Within MACE-MPA-0 (machine-learned potential), Cd3Hg2Te5 in R3m (-1% biaxial strain in the (100) plane) is found to have a volume of 36 Å³/atom. Within GGA-PBEsol, CdFeC₂O₆ in R3̄ is found to have a largest spin moment on one atom of 3.491 μB. θ-Al₂O₃ in C2/m (ε_biax = +1.5% in the (001) plane) was studied in rigid-ion Morse (force field), where its volume equals 9 Å³/atom. When unstrained Al2O3 (C2/m) is measured, the volume is 9.37 Å³/atom (diffraction). Within GGA-PBE, Mg3CdZn4Se8 in Pm is found to have a formation energy of -0.9 eV/atom. Within r²SCAN, Sr2CaGa3Ge3H3 in R3 is found to have a lowest optical phonon at the zone centre (negative if imaginary) of 91.29 cm⁻¹. ScNi2O4 in P-1 was studied in PBE+U, where its largest spin moment on one atom equals 1.140 μB. ordered Na₀.₅Li₀.₅BaBi in P6̄2m was studied in PET-OMat-S (machine-learned potential), where its lowest optical phonon at the zone centre (negative if imaginary) equals 42.87 cm⁻¹. Within r²SCAN, CsMoIn₂F₆ in Fm3̄m (remark: doubtful: the gap is so narrow that the bands may be inverted) is found to have a mean electron effective mass of 0.54 m_e. La2TiBiO6 in P4/mmm (at 5 GPa) was studied in GGA-PBEsol, where its computed band gap equals 0.0 eV. Within PBE+D3(BJ), NbSSe in P3m1 is found to have a lattice constant a of 3.357 Å, a lattice constant c of 23.65 Å, a density of 5.866 g/cm³, a mean distance to the nearest neighbour of 2.516 Å, a shortest distance from S to its first shell of neighbours of 2.459 Å and a longest distance from S to its first shell of neighbours of 2.476 Å. Within r²SCAN, LaPb₃ in Pm3̄m (at the lattice parameters of LaIn₃) (remark: doubtful) is found to have a density of states within about 0.2 eV of the Fermi level of 0.538 states/eV per atom and a mean Fermi velocity of 6.161 10⁵ m/s. w-BN in P6₃mc ((101̄0) plane strained biaxially by +1.6%, remaining dimensions unchanged) was studied in PET-OMat-S (machine-learned potential), where its energy relative to the unstrained cell equals 9.052 meV/atom and its mean in-plane stress, positive in tension equals 14.69 GPa. Within MS2, Cs₂SnSe₃ in C2/m is found to have a volume of 41 Å³/atom. Measurements on it find a volume of 41.20 Å³/atom (diffraction). Ge₂SbAsTe₅ in P3m1 (ε_biax = -0.8% in the (0001) plane) was studied in HSE06@PBE (remark: doubtful: the step to a band edge, which was taken from another method's bands, may not hold here), where its computed smallest direct gap equals 0.431 eV. Within rSCAN, Ge₂Si in Pm (remark: doubtful: it includes the strain energy of another functional's geometry) is found to have a formation energy of 0.0 eV/atom. Co₂PdNi in Pmmm was studied in DFT-LDA (remark: doubtful: it includes the strain energy of another functional's geometry), where its formation energy equals 0.1 eV/atom. Within GGA-PBE, Sr₃Co₄Sb₄ in Fmm2 is found to have a net magnetic moment of 0.0 μB/atom. Within GGA-PBE, InBN₂ in R3 (at the lattice parameters of ScBN₂) (remark: doubtful) is found to have a density of states within about 0.4 eV of the Fermi level of 0.102 states/eV per atom. InAl4P3As2 in R3m was studied in GGA-PBE, where its lattice constant a equals 4.019 Å, its lattice constant c equals 49.24 Å, its density equals 3.366 g/cm³, its mean distance to the nearest neighbour equals 2.418 Å, its shortest distance from As to its first shell of neighbours equals 2.467 Å and its longest distance from As to its first shell of neighbours equals 2.659 Å. wurtzite AlSb was studied in GGA-PBE (remark: doubtful), where its static dielectric constant equals 13. Experiment gives AlSb (F-43m) a static permittivity of 11 (300 K). ZrPtPd₂Si₄ in Pm (under 8 GPa pressure) was studied in PET-OMat-S (machine-learned potential), where its volume equals 15 Å³/atom. Within HSE06@PBE, ordered Sn₀.₅Si₀.₅O₂ in I4̄m2 is found to have a computed band gap of 3.8 eV. Within PET-MAD-S 1.6 (machine-learned potential), InGa2Sb3As2P4 in P1 is found to have a formation energy of 0.0 eV/atom. ScLiSTe in Pmm2 was studied in r²SCAN (remark: doubtful: the gap is so narrow that the bands may be inverted), where its hole mass (harmonic mean over directions) equals 0.630 m_e.